Calculated properties

Task: estimate the WC result for rock-salt ZrC (001) in Fm-3m, cubic (14.0 Å thin film).
Answer: calculated band-gap energy 0.0 eV

Task: estimate the PBEsol result for the (11-20) surface of MgZnSe2 in P3m1 (6.1 Å film).
Answer: calculated band-gap energy 2.5 eV

Q: What does LDA (VWN) give for PbSb2Te4 in R-3m (remark: doubtful: the gap is so narrow that the bands may be crossed or inverted)?
A: The calculated band-gap energy is 0.1 eV.

Task: estimate the PBE result for trigonal RuCo (10-10) in P-3m1, trigonal (9.2 Å thin film).
Answer: calculated band-gap energy 0.0 eV

Q: What does HSE06 give for ScInAl2O6 in R3?
A: The calculated band-gap energy is 5.3 eV.

Q: What does PBE give for chalcopyrite CuGaSe2?
A: The calculated band-gap energy is 0.2 eV.
Experiment gives CuGaSe2 (I-42d) a band gap of 1.71 eV (chalcopyrite).

Task: estimate the GLLB-SC result for Cd6SeSTe4 in P3.
Answer: calculated band-gap energy 1.0 eV

Task: estimate the PBEsol result for rhombohedral NaBiS2 (11-20) in R-3m, rhombohedral (4.0 Å thin film).
Answer: calculated band-gap energy 2.3 eV
Experiment gives NaBiS2 (alloy, Fm-3m) a band gap of 1.4 eV (nanostructure, optical absorption).

Task: estimate the RPBE result for cubic LiI (110) (4.2 Å thin film).
Answer: calculated band-gap energy 4.0 eV
Experimentally, bulk LiI (Fm-3m) has a band gap of 6.4 eV.

Task: estimate the optB86b-vdW result for a two-dimensional structure of monoclinic ZrSnS4 in P2/m, monoclinic (number of layers: 2).
Answer: calculated band-gap energy 0.2 eV

Task: estimate the RPBE result for the (100) surface of Ge2Si in Pmn21 (5.9 Å film, hydrogen-capped).
Answer: calculated band-gap energy 1.6 eV

Q: What does PBE0@PBE give for zinc-blende Si0.5Ge0.5 (110) in F-43m, cubic (hydrogen-terminated film, 9.8 Å thick)?
A: The calculated band-gap energy is 2.3 eV.
Experiment gives Si0.5Ge0.5 (alloy, amorphous) an optical gap of 1.45 eV (film, hydrogenated a-Si,Ge:H, about 50 at.% Ge, glow discharge, Tauc plot).

Task: estimate the PBE result for orthorhombic Ag2GeS3 (010) in Cmc21, orthorhombic (6.9 Å thin film).
Answer: calculated band-gap energy 1.3 eV
Experiment gives bulk Ag2GeS3 (Cmc21) a band gap of 1.98 eV (optical absorption edge).

Task: estimate the PBE result for tetragonal ordered Zn0.5Cd0.5S in P-4m2, tetragonal.
Answer: calculated band-gap energy 1.4 eV

Task: estimate the HSE06@PBE result for monoclinic In2Al5PAs6 in Cm, monoclinic.
Answer: calculated band-gap energy 1.7 eV

Task: estimate the PBE+D3 result for rhombohedral ordered GaP0.4As0.6 in R3m, rhombohedral.
Answer: calculated band-gap energy 0.7 eV
When GaP0.4As0.6 (alloy, F-43m) is measured, the band gap is 1.91 eV (300 K).

Task: estimate the HSE06@PBE result for the (10-10) surface of ZrSiC2 in P63mc (14.2 Å film).
Answer: calculated band-gap energy 0.7 eV

Task: estimate the LDA result for monoclinic Sn3Ge5Si4C4 in Cm, monoclinic.
Answer: calculated band-gap energy 0.0 eV

Q: What does PBE+rVV10L+U give for triclinic ordered Mo0.75W0.25O3 in P1, triclinic?
A: The calculated band-gap energy is 1.8 eV.

Task: estimate the rev-vdW-DF2 result for a two-dimensional structure of monoclinic NbW2S5Se in Cm, monoclinic (number of layers: 2).
Answer: calculated band-gap energy 0.0 eV

Task: estimate the HSE06@PBE result for thortveitite-type In2Ge2O7 in C2/m.
Answer: calculated band-gap energy 3.4 eV
Experiment gives it a band gap of 4.43 eV.

Q: What does HSE06@PBE give for rutile-type SiO2 (101) (9.0 Å thin film)?
A: The calculated band-gap energy is 5.8 eV.
Experiment gives bulk SiO2 (P42/mnm) an optical gap of 8.75 eV (single crystal, 290 K, optical absorption threshold).

Task: estimate the vdW-DF result for the (100) surface of Pt2GeSi in Pmma (4.9 Å film).
Answer: calculated band-gap energy 0.0 eV

Q: What does HSE06 give for rhombohedral KYF2I2 in R3m, rhombohedral?
A: The calculated band-gap energy is 1.2 eV.

Task: estimate the r2SCAN+D3(BJ) result for MgCdZnO3 in Cm.
Answer: calculated band-gap energy 1.3 eV

Q: What does HSEsol give for NaLiC2 in Imm2?
A: The calculated band-gap energy is 4.7 eV.

Task: estimate the LDA result for a two-dimensional structure of tetragonal BiOCl in P4/nmm, tetragonal (1L nanosheet).
Answer: calculated band-gap energy 2.7 eV
Experiment gives bulk BiOCl (P4/nmm) a band gap of 3.4 eV.

Q: What does PBE give for the (100) surface of IrCoNiSi6 in I4mm (7.7 Å film)?
A: The calculated band-gap energy is 0.0 eV.

Q: What does HSE06@PBE give for Janus SnSSe in P3m1, trigonal?
A: The calculated band-gap energy is 1.4 eV.
Experiment gives SnSSe (alloy, P-3m1) a band gap of 1.59 eV (nanostructure, diffuse reflectance).

Q: What does PBEsol give for trigonal CoNi2Al3 (10-10) in P-3m1, trigonal (10.5 Å thin film)?
A: The calculated band-gap energy is 0.0 eV.

Q: What does HSE06 give for In2AlGaSe2Te2 in Pm?
A: The calculated band-gap energy is 0.9 eV.

Q: What does HSEsol give for orthorhombic Ga2NP in Pmn21, orthorhombic?
A: The calculated band-gap energy is 0.3 eV.